ordered Hf0.75Zr0.25O2 in No. 121, +1% [001] uniaxial strain
functional: MACE-MPA-0 (machine-learned potential)
volume: 11.5 Å³/atom

NiAs-type nickel(II) telluride in No. 194, -1% [0001] uniaxial strain
functional: PET-OMat-S (machine-learned potential)
volume: 18.3 Å³/atom
experimental value: unstrained NiTe (P63/mmc): volume = 18.15 Å³/atom (diffraction)

HfSnP2I2 in No. 6, under biaxial strain of -3% in the (100) plane
functional: optB88-vdW
volume: 29.7 Å³/atom

Cu2ZnTiS4 in No. 121
functional: PBEsol
volume: 18.3 Å³/atom